First-principles data

Zr3InN (zirconium indium nitride) (Pmmm) was studied in HSE06 (remark: doubtful: it includes the strain energy of another functional's geometry), where its ΔEf equals -0.95 eV/atom.
Within BLYP, intermetallic LaYGa2Al2 (P-3m1) (remark: doubtful: it includes the strain energy of another functional's geometry) is found to have a ΔEf of -0.57 eV/atom.
YLuV2O8 (yttrium lutetium vanadium oxide) (I-4) was studied in r2SCAN, where its lowest Γ-point phonon frequency excluding acoustic modes (imaginary reported as negative) equals 128.5 cm^-1, its relative permittivity εr (electronic contribution, averaged over directions) equals 4.716, its long-wavelength index of refraction (isotropic average) equals 2.172 and its Δn (ne − no) equals -0.103.
gamma-AlTi (under uniaxial strain of -3% in the [001] direction, other dimensions fixed) was studied in r2SCAN (remark: without LO-TO splitting), where its highest Γ-point phonon frequency equals 340 cm^-1.
ZnMg4S3Se2 (R3m) was studied in LDA (remark: doubtful: it includes the strain energy of another functional's geometry), where its ΔEf equals -1.27 eV/atom.
Within HSE06, Y3Zn2Si (yttrium zinc silicide) (P4/mmm) (with the lattice vectors of Y3Zn2Ga) is found to have a lowest Γ-point phonon frequency excluding acoustic modes (imaginary reported as negative) of 63.42 cm^-1.
Rb2NaAlF6 (Fm-3m) (on the lattice of K2NaAlF6) was studied in r2SCAN, where its me* equals 0.48 m₀.
Within PBEsol+DMFT, Fe2NiGa (F-43m) (on the lattice of Fe2NiSi) is found to have a maximum dynamically screened moment of a d shell in the paramagnetic state of 2.336 μB and a maximum equal-time d-shell moment of 2.615 μB.
Within HSE06, Pt2Mo-type Ni2V ((001)-plane biaxial strain: -1.6%) (remark: without LO-TO splitting) is found to have a highest Γ-point phonon frequency of 296 cm^-1.
LuN (F-43m) was studied in PBEsol (remark: without LO-TO splitting), where its highest Γ-point phonon frequency equals 478 cm^-1. In experiments on LuN (Fm-3m), the highest zone-centre phonon is 273 cm⁻¹ (film, far-infrared FTIR).
Within PBEsol, GaBP2 (P3m1) (+1% uniaxial strain along [1-100]) is found to have a V/N of 15.7 A^3/atom.
Cd2Mg2STe3 (P3m1) was studied in PBEsol, where its theoretical minimum direct band gap equals 1.095 eV.